Calculated properties

CdI2-type cobaltous bromide, sheet, 4 layers / HSE12 / maximum spin magnetic moment on a single atom: 2.686 μ_B
BiNiF6 [R-3], Zn-on-Ni substitution, 1 in 4 / HSE (remark: doubtful: the cells may differ in a second way, such as a distortion that only some of them made, so their differences needn't come from the stated change) / maximum spin magnetic moment on a single atom: 0.920 μ_B
WAlO4 [C2/m], Br-on-O substitution (site 2 of 3), 1 in 24 / r²SCAN / maximum spin magnetic moment on a single atom: 0.186 μ_B
NiSiO3 (nickel metasilicate) [C2/c], neutral O vacancy (site 1 of 3), 40-atom cell / HSE / maximum spin magnetic moment on a single atom: 1.769 μ_B
MnNiSe2O8 [P-3m1] / r2SCAN+rVV10 (remark: not the ground state) / maximum spin magnetic moment on a single atom: 4.509 μ_B
BaRuO4F [C2/m] / r2SCAN+rVV10 / maximum spin magnetic moment on a single atom: 0.451 μ_B
CdCo2F6 [P-31m], (10-11) surface, 13.2 Å film / GGA-PBEsol / maximum spin magnetic moment on a single atom: 2.613 μ_B
Mn5Fe, (010) film, about 11 Å thick, with V for the outermost Mn / GGA-PBEsol (remark: doubtful) / maximum spin magnetic moment on a single atom: 0.580 μ_B
BaAgVTe3 [P21/m], (001) surface, 9.5 Å film / HISS / maximum spin magnetic moment on a single atom: 2.220 μ_B
delafossite copper aluminum dioxide [R-3m], W-on-Cu substitution, 1 in 16 / r²SCAN (remark: doubtful) / maximum spin magnetic moment on a single atom: 1.964 μ_B
NaCrSe2 [R3m], (11-20) surface, 9.3 Å film / PBEsol+U / maximum spin magnetic moment on a single atom: 3.545 μ_B
CoZnSnO4 [Imma] / SCAN+rVV10 / maximum spin magnetic moment on a single atom: 2.666 μ_B
wolframite-type nickel(II) molybdate / r²SCAN / maximum spin magnetic moment on a single atom: 1.638 μ_B; vs lab value: NiMoO4 (C2/m): ordered moment = 1.45 μB (for Ni, 1.5 K, neutron powder diffraction)
Ba2CuP2O8 [C2/m], (001) surface, 19.8 Å film / vdW-DF-cx (remark: not the ground state) / maximum spin magnetic moment on a single atom: 0.129 μ_B
ZrSiC2 [P3m1], neutral C vacancy (4-fold site), 36-atom cell / r2SCAN+D3(BJ) / maximum spin magnetic moment on a single atom: 0.000 μ_B
NiTa2O6 (nickel tantalate) [P42/mnm], (100) surface, 4.7 Å film / HSE12s / maximum spin magnetic moment on a single atom: 1.801 μ_B
Na2PbMnCl6 [R3] / GGA-PBEsol / maximum spin magnetic moment on a single atom: 4.418 μ_B
DySBr [Pmmn], sheet, 2 layers / r2SCAN+D3(BJ) / maximum spin magnetic moment on a single atom: 4.933 μ_B
Cs4Fe4TeI15 [P1] / GGA-PBEsol (remark: not the ground state) / maximum spin magnetic moment on a single atom: 3.547 μ_B
La2NiZnO6 [C2/m], neutral La vacancy, 40-atom cell / LDA / maximum spin magnetic moment on a single atom: 0.290 μ_B
spinel nickel orthogermanate / WC / maximum spin magnetic moment on a single atom: 1.560 μ_B; vs lab value: ordered moment = 2.2 μB (spinel, for Ni, neutron diffraction)
BaCoF6 [R-3m], (11-20) surface, 3.6 Å film / HSE / maximum spin magnetic moment on a single atom: 3.603 μ_B
Rb2NiCl5 [I4mm] / r²SCAN / maximum spin magnetic moment on a single atom: 0.853 μ_B
Ca3Zn5Ru2O12 [R32] / r²SCAN / maximum spin magnetic moment on a single atom: 1.486 μ_B
VOF2 (vanadium(IV) oxyfluoride) [Pnn2] / r²SCAN / maximum spin magnetic moment on a single atom: 0.816 μ_B
Pd3Bi2MnO8 [P-1] / HSEsol / maximum spin magnetic moment on a single atom: 2.840 μ_B
VSnO4 [I41md] / BEEF-vdW / maximum spin magnetic moment on a single atom: 1.006 μ_B
LaFeAl2O6 [R3] / optB88-vdW (remark: not the ground state) / maximum spin magnetic moment on a single atom: 4.007 μ_B
Ca3CrN3 [Cmcm], (001) surface, 12.5 Å film / r²SCAN / maximum spin magnetic moment on a single atom: 0.774 μ_B
Fe2HfF8 [I-42m], (110) surface, 3.5 Å film / HISS / maximum spin magnetic moment on a single atom: 3.579 μ_B
SnS2 (stannic sulfide) [R-3m], Ca-on-Sn substitution (site 2 of 2), 1 in 12 / r²SCAN (remark: doubtful: the cell, or its vacuum, may be too small for this result) / maximum spin magnetic moment on a single atom: 0.489 μ_B
ScCrO4 [I41/amd], (110) surface, 7.2 Å film / HSE / maximum spin magnetic moment on a single atom: 1.602 μ_B